Rb8Sr6Lu6SnTe7O42 [R-3]
functional: HSE06
calculated E_gap: 3.25 eV

SC16 GaAs
functional: G0W0@HSE06 with spin-orbit coupling
E_inv (G0W0, negative for inverted bands): -0.02 eV
G0W0 class margin: 0.02 eV
lasting inversion energy E_inv at the G_0W_0 level: 0.00 eV

Nb4BeSi [P4/mcc], (332) face
functional: r2SCAN
surface energy per unit area: 2.73 J/m^2

VMoC [Pmn21]
functional: r2SCAN
total magnetic moment per atom: 0.00 μ_B/atom

Nb3V2Mn7 [P4/mmm]
functional: r²SCAN+DMFT at 600 K with a fixed double counting
DMFT magnetic-ion character of the band-edge states (lesser of the two edge values, 0 if there is no gap or a broad band defines it): 0.00 %

CoZn2In [P21/c]
functional: r2SCAN
total magnetic moment per atom: 0.25 μ_B/atom

Zr2TiN4 [Pnma]
functional: r2SCAN
ΔHf: -1.74 eV atom⁻¹

Zr2AuIn2 [P-4m2]
functional: r2SCAN
cell volume per atom: 22.4 Å^3/atom

SiO2 [Pnma]
functional: r2SCAN
shear modulus G: 148 GPa
elastic modulus: 362 GPa
expt.: Young's modulus = 53.9 GPa (MFI zeolite, single crystal, microporous zeolite, nanoindentation); SiO2 (amorphous, glass): shear modulus = 31 GPa

Ca5VP4 [P21/m]
functional: r2SCAN
total magnetic moment per atom: 0.00 μ_B/atom

Si3BN5 [P-62c]
functional: r2SCAN
total magnetic moment per atom: 0.00 μ_B/atom

Ni3Fe6TeO15 [R32]
functional: r²SCAN+U
ΔHf: -1.52 eV atom⁻¹

Cu2Ta2Se5 [P-3m1]
functional: r²SCAN+rVV10
ΔHf: -0.63 eV atom⁻¹

Pb2OI2 [C2/m]
functional: r²SCAN+rVV10
density: 6.74 g/cc
signed distance to the hull of all other phases (positive above): 40 meV atom⁻¹
atomization energy per atom: 3.35 eV atom⁻¹

MgAu [I41/amd], (116) surface
functional: r2SCAN
workfunction: 4.09 eV

Fe7CoRh6 [P4/mmm]
functional: r2SCAN
density: 9.64 g/cc
signed distance to the hull of all other phases (positive above): 6 meV atom⁻¹
atomization energy per atom: 5.23 eV atom⁻¹
electronic density of states at the Fermi level N(EF): 0.79 per eV per atom

Sb3S4 [C2/m]
functional: r²SCAN+rVV10
calculated E_gap: 0.00 eV

SbI [C2/m], non-spin-polarized
functional: r²SCAN+rVV10
density: 5.40 g/cc
atomization energy per atom: 2.34 eV atom⁻¹

SrMnN2 [P-1]
functional: r2SCAN
total magnetic moment per atom: 0.00 μ_B/atom

Sc3GeSe2 [Immm], (010) face
functional: r2SCAN
workfunction: 3.32 eV

Cu3WO5 [Amm2]
functional: r²SCAN+U
ΔHf: -1.28 eV atom⁻¹

GeSb4Te6S [P-3m1]
functional: rev-vdW-DF2
density: 6.16 g/cc
signed distance to the hull of all other phases (positive above): 8 meV atom⁻¹

CdCr2Te4 [Fd-3m]
functional: r²SCAN+rVV10
cell volume per atom: 27.9 Å^3/atom

fergusonite LuNbO4 [C2/c]
functional: r2SCAN
bulk elastic modulus: 162 GPa

Ta2Bi2O [P-1]
functional: r²SCAN+rVV10
ΔHf: -0.82 eV atom⁻¹

InGaSnGe2Te [Pmma]
functional: r²SCAN+rVV10
shear modulus G: 26 GPa
elastic modulus: 67 GPa

CsAgF6 [R-3]
functional: HSE06
calculated smallest direct band-gap energy Eg,dir: 3.97 eV
density: 3.84 g/cc
signed distance to the hull of all other phases (positive above): 34 meV atom⁻¹

Pd2S [P21212]
functional: r²SCAN+rVV10
total magnetic moment per atom: 0.00 μ_B/atom

Mo9Mn3C4 [P63/mmc]
functional: r2SCAN
total magnetic moment per atom: 0.00 μ_B/atom

CuO [Pm-3m]
functional: r²SCAN+U
shear modulus G: 86 GPa
elastic modulus: 223 GPa
expt.: CuO (C2/c): shear modulus = 47 GPa (polycrystal, measured elastic data extrapolated to full density), Young's modulus = 125 GPa (polycrystal, measured elastic data extrapolated to full density)

BeNiAlO4 [P21/c]
functional: HSE06
cell volume per atom: 8.3 Å^3/atom

BaCaPtAs2 [P21]
functional: r2SCAN
calculated smallest direct band-gap energy Eg,dir: 1.01 eV